| crystal | space group | system | expt. | functional | remark | result |
|---|---|---|---|---|---|---|
| MoTeSe | P-3m1 | temperature: 300 | - | derived from AMSET without the carriers' screening of phonons (r2SCAN's bands fitted to HSE06's, with spin-orbit coupling), and from the phonons' Boltzmann equation (r2SCAN+rVV10) | - | figure of merit zT at 900 K and optimal electron doping, with κ<sub>l</sub> scaled from its 300 K value 0.89 |
| AsIn<sub>3</sub>S<sub>3</sub> | Cm, monoclinic | - | - | Boltzmann equation in r2SCAN+rVV10 | - | wave-like tunneling fraction of the lattice thermal conductivity at 300 K from r2SCAN with van der Waals corrections 3.00 %; r2SCAN Boltzmann-transport lattice thermal conductivity anisotropy (highest/lowest direction) at 300 K 2.92; r2SCAN BTE phonon thermal conductivity κ<sub>ph</sub> in the direction of poorest heat conduction at 300 K 1.27 W/m-K; r2SCAN+vdW average phonon linewidth-to-frequency ratio at 300 K 2.5 %; average κ<sub>L</sub> at 300 K (BTE, r2SCAN) 2.48 W/m-K |
| γ-dicalcium germanate | - | - | volume = 14.46 Å³/atom (295 K, diffraction) | r²SCAN | - | V/N 14.4 Å³/atom |
| AsKS<sub>2</sub> | C2/c, monoclinic | - | - | DD-r2SCANH with spin-orbit coupling | - | bandgap difference (lowest direct − fundamental, DD-r2SCANH) 0.10 eV |
| tristrontium tungstate (Sr<sub>3</sub>WO<sub>6</sub>) | P2<sub>1</sub>/c, monoclinic | - | - | an optimally tuned hybrid (PBE-based, with a spin-orbit correction) | - | offset of the lowest direct gap above the band gap, calculated with the optimally tuned hybrid 0.20 eV |
| C<sub>2</sub>FeSc | P4/nmm, tetragonal | - | - | r²SCAN | - | shear modulus of elasticity 98 GPa; Young modulus 249 GPa |
| Mg<sub>2</sub>Sr Laves phase (10-10) surface | - | - | - | r²SCAN | - | work function 2.77 eV |
| AlInNa<sub>2</sub>Sn<sub>4</sub> (010) surface | Cc, monoclinic | - | - | r2SCAN+rVV10 | - | E<sub>surf</sub> 0.75 J/m2 |
| Mo<sub>2</sub>Ti | P-3m1, trigonal | - | - | r2SCAN+rVV10 | - | total magnetic moment per atom 0.00 μB/atom |
| As<sub>2</sub>GeSi | Pm, monoclinic | carriers: electrons | - | HSE06 | or more | effective mass m* of electrons along the axis of largest mass from the HSE06 hybrid functional 50 m_e |
| LiCuF4 | P21/c | - | - | HSE06 | - | calculated smallest direct band-gap energy E<sub>g</sub>,dir 3.42 eV |
| VO | Pm-3m | - | - | r²SCAN | - | K<sub>0</sub> 244 GPa |
| Nb9Ge2Sb | P-3c1 | (12-32) surface | - | r²SCAN | - | E<sub>surf</sub> 2.02 J/m2 |
| C<sub>4</sub>HfNb<sub>3</sub> | P-3m1, trigonal | - | - | r²SCAN | - | v<sub>F</sub> (rms) 3.51 10⁵ m/s; a-axis plasma frequency 3.47 eV; b-axis plasma energy ħω_p 3.47 eV; ω<sub>p</sub> (E ∥ c) 3.69 eV |
| SrBiFeTiO6 | R3 | (01-12) surface | - | r2SCAN+U | - | E<sub>surf</sub> 0.92 J/m2 |
| BrLu<sub>3</sub>O<sub>4</sub> | Cmcm, orthorhombic | temperature: 300 | - | r²SCAN | - | phonon thermal conductivity along the c axis at 300 K from r2SCAN Boltzmann transport calculations 7.43 W/m-K |
| IrOs<sub>11</sub>Si<sub>12</sub> | P4/mmm, tetragonal | - | - | r²SCAN | - | total magnetic moment per atom 0.00 μB/atom |
| Hf<sub>3</sub>MgS<sub>6</sub> | C2/m, monoclinic | - | - | r2SCAN+rVV10 | - | a-axis plasma frequency 4.51 eV; b-axis plasma energy ħω_p 4.57 eV; ω<sub>p</sub> (E ∥ c) 2.27 eV; ω<sub>p</sub> (maximum over directions) 4.57 eV |
| Al<sub>2</sub>LaZn<sub>2</sub> | I4/mmm, tetragonal | - | - | r²SCAN | - | K<sub>0</sub> 81 GPa |
| O<sub>13</sub>Pt<sub>4</sub>Y<sub>4</sub> (011) surface | Imm2, orthorhombic | - | - | r²SCAN | may be polar | E<sub>surf</sub> 1.35 J/m2 |
| NO<sub>3</sub>TaTi | P2<sub>1</sub>2<sub>1</sub>2<sub>1</sub>, orthorhombic | - | - | r²SCAN | - | shear modulus of elasticity 128 GPa; Young modulus 331 GPa |
| F<sub>42</sub>Si<sub>13</sub> | Pm, monoclinic | - | - | r2SCAN with independent particles and HSE06's gap, at long wavelengths | - | zero-frequency birefringence at the independent-particle level 0.130; static refractive index in the independent-particle approximation 1.33 |
| orthorhombic zinc silicon nitride | Pna2<sub>1</sub>, orthorhombic | - | - | r²SCAN | - | mass per unit volume 4.91 g/cm3; ΔE vs. competing phases -207 meV atom⁻¹; cohesive energy of the solid 4.88 eV atom⁻¹ |
| Au<sub>2</sub>BaO<sub>4</sub> | I4<sub>1</sub>/a, tetragonal | - | - | r2SCANh | - | calculated band gap 2.76 eV |
| Be<sub>6</sub>O<sub>8</sub>Si | P-42m, tetragonal | - | - | first-order quasi-harmonic phonons in HSE06 (with r2SCAN's k-mesh correction) | - | HSE06 volume at 300 K including vibrational effects 7.64 Å³/atom; absolute ratio of negative- to positive-Grüneisen mode contributions to thermal expansion at 300 K (HSE06) 0.00 % |
| pyrite-type magnesium difluoride | - | - | - | DD-r2SCANH | - | bandgap difference (lowest direct − fundamental, DD-r2SCANH) 0.00 eV |
| cadmium pertechnetate (CdTc<sub>2</sub>O<sub>8</sub>) | P-3m1, trigonal | - | - | HSE06 | - | calculated smallest direct band-gap energy E<sub>g</sub>,dir 4.68 eV |
| Au<sub>3</sub>BrRb<sub>4</sub> | P4/mmm, tetragonal | - | - | a thermal average over PBEsol's bands (fitted to HSE06's, with spin-orbit coupling) | - | hole conductivity effective mass (HSE06 bands) 0.281 m_e |
| Ag2Ge2Sb2Se5S | Pc | (010) surface | - | r²SCAN | - | E<sub>surf</sub> 0.23 J/m2 |
| MoV<sub>2</sub> | P-3m1, trigonal | - | - | r²SCAN | - | mass per unit volume 7.82 g/cm3; ΔE vs. competing phases 3 meV atom⁻¹; cohesive energy of the solid 5.09 eV atom⁻¹; DOS at the Fermi level 1.06 per eV per atom |
| rock-salt scandium monosulphide | Fm-3m, cubic | - | - | time-dependent r2SCAN | - | position of the main maximum of −Im(1/ε) in TD-DFT 21.0 eV |
| (NO)(PF6) | Cc | - | - | HSE06 | - | calculated smallest direct band-gap energy E<sub>g</sub>,dir 4.72 eV |